Task: estimate the DFT (r2SCAN) result for Mg₂Ta₈V₃Be₃₆C₃₀ in P4/mmm.
Answer: net moment 0.00 μB/atom

Q: What does r2SCAN+rVV10 give for SrBr₂F₈ in I4̄?
A: The density is 3.96 g/cm³, the energy above competing phases is -19 meV/atom and the cohesive energy is 2.98 eV/atom.

Task: estimate the r2SCAN+rVV10 result for Cr₂SnSe₅ in Pnna.
Answer: volume 22.2 Å³/atom

Q: What does DFT (r2SCAN) give for YRhTiO₅ in P4/nmm?
A: The net moment is 0.00 μB/atom.

Task: estimate the r2SCAN+rVV10 result for YAl₃S₆ in Cc (no spin).
Answer: volume 22.5 Å³/atom

Task: estimate the DFT (r2SCAN) result for MgInZrN₃ in P4mm.
Answer: density 5.12 g/cm³, energy above competing phases 296 meV/atom, cohesive energy 4.84 eV/atom and states at Fermi level 0.07 per eV per atom

Q: What does hybrid DFT (HSE06) give for BaSr₂O₃ in P3̄m1?
A: The calculated band gap is 4.15 eV.

Task: estimate the hybrid DFT (HSE06) result for CdFe₂Te₄ in P2₁.
Answer: calculated least direct gap 1.43 eV and calculated band gap with spin-orbit coupling 1.35 eV

Q: What does DFT (r2SCAN) give for Ru3Ge2 in Pnma?
A: The largest atomic moment is 0.69 μB, the magnetisation is 0.26 T, the size of the spin polarisation at Fermi level is 28 % and the lead of parallel spins over the best other order is 13 meV per magnetic atom.

Task: estimate the DFT (r2SCAN) result for dolomite-type MgSn(BO₃)₂.
Answer: energy of formation -2.52 eV/atom

Q: What does HSE06+D3 give for FeInIrS₅ in C2/m?
A: The calculated band gap is 2.08 eV.

Q: What does r2SCAN+rVV10 give for NbBi₂Sb in P4/nmm?
A: The volume is 27.5 Å³/atom.

Task: estimate the r2SCAN+rVV10 result for PtSi₂As₄ in P1̄ (no spin).
Answer: volume 21.4 Å³/atom

Task: estimate the DFT (r2SCAN) result for Co9H7 in P-31m.
Answer: volume 7.2 Å³/atom

Q: What does DFT (r2SCAN) give for Ag₂HfGeO₅ in P2₁2₁2₁?
A: The energy of formation is -1.90 eV/atom.

Q: What does DFT (r2SCAN) give for LiBa₃Ni₂N₃ in Cccm?
A: The calculated band gap is 0.00 eV.

Task: estimate the DFT (r2SCAN) result for the LiCaAs (111) surface in P4/nmm.
Answer: surface energy 0.76 J/m2

Q: What does G₀W₀@HSE06 with spin-orbit coupling give for NaSr2CdSnBi in P3m1?
A: The inversion energy by G0W0 (negative if inverted) is 0.41 eV and the lasting inversion energy by G0W0 is 0.41 eV.

Task: estimate the r2SCAN+U result for RbCuCoO₂ in P4̄2₁m.
Answer: volume 16.8 Å³/atom

Task: estimate the DFT (r2SCAN) result for YTiN₂ in P4/n.
Answer: net moment 0.00 μB/atom

Q: What does r2SCAN+U give for YCoMnO₅ in P1̄ (remark: the magnetic order is undecided)?
A: The net moment is 0.38 μB/atom.

Task: estimate the DFT (r2SCAN) result for CdGa₆GeAs₈ in F4̄3m.
Answer: bulk modulus 67 GPa

Q: What does DFT (r2SCAN) give for the η-Fe₅Si₃ (0001) surface?
A: The work function is 3.98 eV.

Task: estimate the r2SCAN+rVV10 result for Nb₄P₃N in P6̄m2.
Answer: energy above competing phases 92 meV/atom, cohesive energy 6.42 eV/atom and states at Fermi level 0.30 per eV per atom

Task: estimate the DFT (r2SCAN) result for Cs2HgPb in I-42d.
Answer: volume 48.5 Å³/atom

Task: estimate the DFT (r2SCAN) result for Mg3ZnO4 in Pm-3m.
Answer: energy of formation -2.62 eV/atom

Task: estimate the r2SCAN+rVV10 result for Lu₂HgSiO₆ in P2₁/c.
Answer: density 8.72 g/cm³, energy above competing phases 172 meV/atom and cohesive energy 6.04 eV/atom

Task: estimate the DFT (r2SCAN) result for Ti₂Ru₅B₄ in Pbam (no spin).
Answer: energy of formation -0.60 eV/atom

Task: estimate the r2SCAN+rVV10 result for Th2HfZr3Se6S6 in P1.
Answer: volume 25.2 Å³/atom

Task: estimate the DFT (r2SCAN) result for stannite copper cobalt germanium sulfide.
Answer: volume 18.1 Å³/atom
Measurements on it find a volume of 18.35 Å³/atom (diffraction).

Q: What does r2SCAN+rVV10 give for WZ indium phosphide?
A: The shear modulus is 33 GPa and the Young's modulus is 86 GPa.
Experimentally, InP (F-43m) has a Young's modulus of 86 GPa. Experimentally, InP (zincblende, F-43m) has a shear modulus of 36.5 GPa (isotropic polycrystal average).

Task: estimate the r2SCANh result for CaHf(BH₄)₆ in Fm3̄.
Answer: volume 9.9 Å³/atom